DFT results

w-BN (#186), -2.4% biaxial strain in the (0001) plane | non-SCC DFTB (tight binding) (remark: without LO-TO splitting) | highest-frequency Γ mode without LO–TO splitting: 1034 cm-1 [measured: unstrained BN (hexagonal, P63/mmc): highest zone-centre phonon = 1370 cm⁻¹ (Lorentz oscillator parameters from literature infrared data)]
BeBr2 (P3121) | r²SCAN (remark: without LO-TO splitting) | highest-frequency Γ mode without LO–TO splitting: 529 cm-1 [measured: BeBr2 (Ibam): highest zone-centre phonon = 585 cm⁻¹ (powder, Raman spectroscopy)]
FeLuNiO4 (#160) | PET-OMat-S (machine-learned potential) (remark: without LO-TO splitting) | highest-frequency Γ mode without LO–TO splitting: 645 cm-1
AlHf (#187) | MACE-MPA-0 (machine-learned potential) (remark: without LO-TO splitting) | highest-frequency Γ mode without LO–TO splitting: 202 cm-1
TiO2-II (Pbcn), +1.6% uniaxial strain along [001] | GFN1-xTB (tight binding) (remark: without LO-TO splitting) | highest-frequency Γ mode without LO–TO splitting: 703 cm-1 [measured: unstrained TiO2 (rutile, P42/mnm): highest zone-centre phonon = 826 cm⁻¹ (Raman)]
InTi (#221) | PET-OMat-S (machine-learned potential) (remark: without LO-TO splitting) | highest-frequency Γ mode without LO–TO splitting: 206 cm-1
CGeTa2 (#166) | PET-MAD-S 1.6 (machine-learned potential) (remark: without LO-TO splitting) | highest-frequency Γ mode without LO–TO splitting: 629 cm-1
CuKS3Th (#63) | r²SCAN (remark: without LO-TO splitting) | highest-frequency Γ mode without LO–TO splitting: 334 cm-1
Sr2TiSnO6 (P4/mbm) | GGA-PBE (remark: without LO-TO splitting) | highest-frequency Γ mode without LO–TO splitting: 749 cm-1
anatase-type O2Zr, +2% biaxial strain in the (001) plane | GGA-PBEsol (remark: without LO-TO splitting) | highest-frequency Γ mode without LO–TO splitting: 568 cm-1 [measured: unstrained O2Zr (monoclinic, P21/c): highest zone-centre phonon = 757 cm⁻¹ (highest Raman-active mode, Raman spectroscopy)]
Os (#194), +2% biaxial strain in the (11-20) plane | DFT-LDA (remark: without LO-TO splitting) | highest-frequency Γ mode without LO–TO splitting: 195 cm-1
Al2NiRu (#123), +0.8% biaxial strain in the (001) plane | GGA-PBE (remark: without LO-TO splitting) | highest-frequency Γ mode without LO–TO splitting: 377 cm-1
PtAu (P4/mmm), -1% biaxial strain in the (110) plane | GGA-PBE (remark: without LO-TO splitting) | highest-frequency Γ mode without LO–TO splitting: 165 cm-1
Sn5C3 (P-43m) | GGA-PBEsol (remark: without LO-TO splitting) | highest-frequency Γ mode without LO–TO splitting: 475 cm-1
ordered Ca0.5Sr0.5HfO3 (#25) | MACE-MPA-0 (machine-learned potential) (remark: without LO-TO splitting) | highest-frequency Γ mode without LO–TO splitting: 788 cm-1
Ca3NSb (#221), -2% uniaxial strain along [110] | GGA-PBEsol (remark: without LO-TO splitting) | highest-frequency Γ mode without LO–TO splitting: 336 cm-1
BrPPbRb2 (#65) | PET-OMAD-S (machine-learned potential) (remark: without LO-TO splitting) | highest-frequency Γ mode without LO–TO splitting: 197 cm-1
CuI (#129), +1% uniaxial strain along [110] | PBE+D3(BJ) (remark: without LO-TO splitting) | highest-frequency Γ mode without LO–TO splitting: 159 cm-1 [measured: unstrained CuI (zinc blende (gamma), F-43m): highest zone-centre phonon = 133.3 cm⁻¹ (single crystal, 10 K, first-order Raman scattering)]
PtS4Zr (#10) | PBE+D3(BJ) (remark: without LO-TO splitting) | highest-frequency Γ mode without LO–TO splitting: 342 cm-1
ordered Cs0.5Na0.5Cl (#63) | PET-MAD-S 1.6 (machine-learned potential) (remark: without LO-TO splitting) | highest-frequency Γ mode without LO–TO splitting: 216 cm-1
ordered Ge0.25Si0.75 (#115) | GGA-PBE (remark: without LO-TO splitting) | highest-frequency Γ mode without LO–TO splitting: 478 cm-1 [measured: Ge0.25Si0.75 (diamond-type random alloy, Fd-3m): highest zone-centre phonon = 502 cm⁻¹ (film, 300 K, Raman scattering)]
wurtzite OZn (#186), at 2 GPa | GGA-PBEsol (remark: without LO-TO splitting) | highest-frequency Γ mode without LO–TO splitting: 542 cm-1 [measured: OZn (P63mc): highest zone-centre phonon = 552 cm⁻¹ (the silent B1 mode, at 10 K, by inelastic neutron scattering, on a single crystal)]
hcp Y (P63/mmc) | PET-OMat-S (machine-learned potential) (remark: without LO-TO splitting) | highest-frequency Γ mode without LO–TO splitting: 141 cm-1
ordered Cd0.5Zn0.5Te (#115), +1.2% biaxial strain in the (110) plane | PET-OMat-S (machine-learned potential) (remark: without LO-TO splitting) | highest-frequency Γ mode without LO–TO splitting: 161 cm-1
NaFeAs (P4/nmm), +2% uniaxial strain along [001], other dimensions held | PET-OMat-S (machine-learned potential) (remark: without LO-TO splitting) | highest-frequency Γ mode without LO–TO splitting: 271 cm-1 [measured: unstrained NaFeAs (P4/nmm): highest zone-centre phonon = 281 cm⁻¹ (single crystal, polarised Raman scattering)]
WTe2, sheet | PET-MAD-S 1.6+D3(BJ) (machine-learned potential) (remark: without LO-TO splitting) | highest-frequency Γ mode without LO–TO splitting: 239 cm-1
PtAu3Sn4 (P2/m) | PET-OMAD-S (machine-learned potential) (remark: without LO-TO splitting) | highest-frequency Γ mode without LO–TO splitting: 186 cm-1
GaSb2Sc (#156), on the lattice of AlGaSb2 | DFT-LDA (remark: without LO-TO splitting) | highest-frequency Γ mode without LO–TO splitting: 269 cm-1
ordered Mg0.5Zn0.5O (#164) | rigid-ion Morse (force field) (remark: without LO-TO splitting) | highest-frequency Γ mode without LO–TO splitting: 720 cm-1
AlN5Sc3Y (#160) | GGA-PBE (remark: without LO-TO splitting) | highest-frequency Γ mode without LO–TO splitting: 653 cm-1
ordered CsSnCl2.5Br0.5 (#65) | PET-OMAD-S (machine-learned potential) (remark: without LO-TO splitting) | highest-frequency Γ mode without LO–TO splitting: 232 cm-1
B1 NSc, +2.25% shear strain between [001] and [110] | GGA-PBEsol (remark: without LO-TO splitting) | highest-frequency Γ mode without LO–TO splitting: 310 cm-1 [measured: NSc (Fm-3m): highest zone-centre phonon = 340.7 cm⁻¹ (film, spectroscopic ellipsometry)]